DFT results

- hexagonal Pd2Si in P-62m: optB86b-vdW average DOS within approximately ±0.4 eV of the Fermi level 0.224 states/eV per atom
- monoclinic HgPb3Sn2Te6 in Pm, Al_{Pb} (site 2 of 3), 1 in 6: r²SCAN+rVV10 average DOS within approximately ±0.4 eV of the Fermi level 0.233 states/eV per atom
- monoclinic HfO6V2 in C2/m: DFT (r2SCAN) hole effective mass (harmonic mean over directions) 2.977 mₑ, maximum site-projected spin moment 0.798 μ_B
- triclinic S5Sc5Se in P-1, (010) facet, 16.4 Å film: rVV10 average DOS within approximately ±0.2 eV of the Fermi level 0.443 states/eV per atom
- tetragonal CaRhSb2 in P4/nmm, (101) facet, 7.9 Å film: DFT (r2SCAN) average nearest-neighbour interatomic distance 2.771 angstrom, slab thickness between the outermost nuclei 7.213 angstrom, separation of the closest pair of atoms 2.515 angstrom
- tetragonal Ca4O5Zn in I4: DFT (r2SCAN) computed lowest direct bandgap 3.950 eV
- trigonal CHf2N2V in P3m1: SG4 average DOS within approximately ±0.2 eV of the Fermi level 0.382 states/eV per atom
- Ga2AlPSb2 in P1: DFT (r2SCAN) computed largest gap near E_F 0.587 eV, computed energy of the lowest unoccupied state relative to the highest occupied state 0.587 eV
- rhombohedral Cd3Hg2SeTe4 in R3m, (11-20) facet, 9.1 Å film: DFT (PBEsol) electron affinity χ 4.14 eV
- orthorhombic AlGeO5Y in Pbam, In_{Al}, 1 in 4: MACE-MPA-0 (machine-learned potential) substitution energy 4.87 eV
- ZrO2 in P42/nmc: hybrid DFT (HSE06) mean atomic volume 11.2 Å³/atom; vs measured: volume = 11.13 Å³/atom (diffraction)
- tetragonal O4V2Zn in I41/amd, Sn_{V}, 1 in 8: DFT (PBEsol) substitution energy 2.98 eV
- monoclinic Ge6Si9Sn in Pm, H_{i}^×, 32-atom cell, from the pure elements: DFT (PBEsol) energy of formation 1.31 eV
- tetragonal CHf2N in P4/nmm: DFT (r2SCAN) average DOS within approximately ±0.2 eV of the Fermi level 0.178 states/eV per atom
- tetragonal FeInPd6 in P4/mmm, Mn_{Fe}, 1 in 4: DFT (r2SCAN) substitution energy -0.86 eV
- hexagonal InNi3 in P63/mmc, vanadium substitutional on nickel, 1 in 18: DFT (PBEsol) substitution energy -0.10 eV
- rhombohedral CMo2 in R-3m: DFT (PBEsol) mean atomic volume 12.1 Å³/atom
- MgSbSe2I in C2/m, (010) surface, 6.1 Å film: DFT (r2SCAN) electron affinity χ 4.59 eV
- Sb2TeY3, film with its surfaces parallel to the (10-10) planes, about 11 Å thick ({211} on the underlying cubic axes): hybrid DFT (HSE06) average DOS within approximately ±0.2 eV of the Fermi level 0.542 states/eV per atom
- Sc8Hf2Zr in P-1: hybrid DFT (HSE06) computed bandgap 0.00 eV
- InSb3STe5 in Cm, sheet, 2 layers: rVV10 computed lowest direct bandgap 0.456 eV
- tetragonal Hf2IrTa in P4/mmm, Ta_{Ir}^×, 32-atom cell: DFT (r2SCAN) average outward displacement of the defect's nearest neighbors 0.038 angstrom, maximum host-atom displacement Δr_max 0.087 angstrom
- TaV2Si6 in C222: DFT (r2SCAN) average DOS within approximately ±0.4 eV of the Fermi level 0.380 states/eV per atom
- AgSc6Zr2, film with its surfaces parallel to the (10-10) planes, about 15 Å thick (on the ordered crystal's own axes), with Lu for the outermost Sc: HSEsol average DOS within approximately ±0.2 eV of the Fermi level 1.057 states/eV per atom
- monoclinic PtRu6 in C2/m, (100) facet, 8.8 Å film: DFT (r2SCAN) average DOS within approximately ±0.2 eV of the Fermi level 1.230 states/eV per atom
- wolframite-type MgMoO4 in P2/c, Sc substituting for Mg, 1 in 4: hybrid DFT (HSE06) computed largest gap near E_F 2.856 eV, computed energy of the lowest unoccupied state relative to the highest occupied state 0.701 eV, total magnetization of the cell 1 μ_B, maximum site-projected spin moment 0.347 μ_B; vs measured: MgMoO4 (C2/m): optical gap = 4.97 eV (the energy at which the edge's Urbach tails converge, from 100 to 500 K, by optical absorption, on a single crystal)
- BaO, film with its surfaces parallel to the (10-10) planes, about 8 Å thick: rev-vdW-DF2 electron affinity χ 1.64 eV
- tetragonal IrMgZn2 in I4/mmm, (100) facet, 7.6 Å film: MS-PBEl (remark: doubtful) average DOS within approximately ±0.2 eV of the Fermi level 0.516 states/eV per atom
- rhombohedral As2CrSc in R-3m: DFT (LDA) (remark: doubtful: it includes the strain energy of another functional's geometry) enthalpy of formation -0.69 eV per atom
- cubic AuPd2Zn in Fm-3m, (110) facet, 6.6 Å film: hybrid DFT (HSE06) computed bandgap 0.00 eV
- tetragonal Pd9Ta2Zn in P4/mmm, Pd_{Ta}^×, 24-atom cell: DFT (r2SCAN) average DOS within approximately ±0.4 eV of the Fermi level 0.594 states/eV per atom
- tetragonal Cu2HgSnTe4 in I-42m, Sb_{Sn}, 1 in 4: GAM substitution energy 0.67 eV